Computed values

- ZnMgO$_{2}$ in Pmn2$_{1}$: GGA-PBE bulk modulus K 121 GPa
- NaMgAs in P4/nmm, -1% uniaxial strain along [100]: LDA atomic volume 22 A^3/atom [measured: unstrained NaMgAs (P4/nmm): volume 23.18 Å³/atom (diffraction)]
- RbFe2Bi2 in I4/mmm, spins alternating (110) planes: r²SCAN (remark: doubtful: it includes the strain energy of another functional's geometry) energy relative to the ferromagnetically initialized state 148.9 meV per Fe atom
- Cd$_{6}$Sn$_{2}$Se$_{5}$Te$_{3}$ in Pm: rVV10 formation energy from the elements -0.4 eV/atom
- Sn$_{2}$SSe in Pmn2$_{1}$: r²SCAN theoretical E$_{gap}$ 0.8 eV
- Sn$_{5}$Si$_{6}$ in C2/c, at p = 8 GPa: GGA-PBE density of electronic states g(E) within roughly 0.4 eV on either side of the Fermi level 0.436 states/eV per atom
- AlFeBi₂O₆ in R3, #146: PBE+U (remark: not the ground state) maximum atom-resolved spin moment 4.349 μ_B
- SnPb$_{6}$S$_{7}$ in R$\bar{3}$m, at p = 1.5 GPa: GGA-PBE cell length a 4.194 Å, unit-cell edge length c 71.92 Å, mass density 7.212 g cm⁻³, ⟨d$_{NN}$⟩ 2.960 Å, min. Pb–1NN distance 2.972 Å, maximum first-shell bond length around lead 2.980 Å
- SnSi$_{4}$C$_{5}$ in P3m1: PBE+D2 effective mass of electrons 0.36 m₀
- rutile HfO$_{2}$, uniaxially strained by +3.6% along [100]: GGA-PBEsol unit-cell edge length c 3.185 Å, mass density 9.374 g cm⁻³, ⟨d$_{NN}$⟩ 2.079 Å, min. Hf–1NN distance 2.079 Å, maximum first-shell bond length around hafnium 2.090 Å, average strain perpendicular to the loading direction -1.378 % [measured: unstrained HfO2 (tetragonal, P42/nmc): density 10 g/cm³ (high-temperature form)]
- MnSi in F$\bar{4}$3m: PBE+D2 density of electronic states g(E) within roughly 0.2 eV on either side of the Fermi level 0.617 states/eV per atom, mean carrier speed at the Fermi energy 4.828 10⁵ m/s, spin polarization near E$_{F}$ -13.48 %, maximum atom-resolved spin moment 2.728 μ_B [measured: MnSi (P213): ordered moment 0.4 μB (for Mn, roughly, in the limit of 0 K)]
- TiZr$_{2}$HfSi$_{4}$ in Pm: GGA-PBE density of electronic states g(E) within roughly 0.2 eV on either side of the Fermi level 0.266 states/eV per atom
- hcp Au in P63/mmc, -0.8% biaxial strain in the (11-20) plane: r²SCAN density of electronic states g(E) within roughly 0.2 eV on either side of the Fermi level 0.298 states/eV per atom, mean carrier speed at the Fermi energy 13.14 10⁵ m/s
- CrMn2GaN in P4/mmm, -3% biaxial strain in the (001) plane: GGA-PBE density of electronic states g(E) within roughly 0.2 eV on either side of the Fermi level 0.738 states/eV per atom, spin polarization near E$_{F}$ -12.36 %, maximum atom-resolved spin moment 1.780 μ_B
- Cd2I3Cl in R-3m, +0.8% biaxial strain in the (0001) plane: vdW-DF-cx effective mass of electrons 0.43 m₀
- BiGe2SbTe5 in P3m1: rVV10 lowest optical phonon frequency at Γ (imaginary shown as negative) -57.12 cm⁻¹
- MoNbO$_{4}$ in I$\bar{4}$m2: BLYP magnetic moment per atom 0.4 μ_B/atom
- Cs3KAg2As2 in Pm: GGA-PBE Θ$_{D}$ (elastic) 113.4 K
- SnSi$_{3}$ in P3: GGA-PBE (remark: doubtful) effective mass of electrons 0.29 m₀
- Ga5NP2As2 in R3m: MACE-MPA-0 (machine-learned potential) atomic volume 20 A^3/atom
- TiHfC in R3m, +0.5% (10$\bar{1}$0) biaxial strain: PET-OMAD-S (machine-learned potential) atomic volume 15 A^3/atom
- ZnCdO$_{2}$ in P4mm, same cell size and shape as CdSnO$_{2}$: rVV10 (remark: doubtful) density of electronic states g(E) within roughly 0.4 eV on either side of the Fermi level 0.144 states/eV per atom
- Pt$_{3}$Pd$_{2}$ in R$\bar{3}$m: SCAN theoretical E$_{gap}$ 0.0 eV
- BiTlI$_{4}$ in Cmmm: GGA-PBEsol directionally averaged hole effective mass (harmonic mean) 0.414 m₀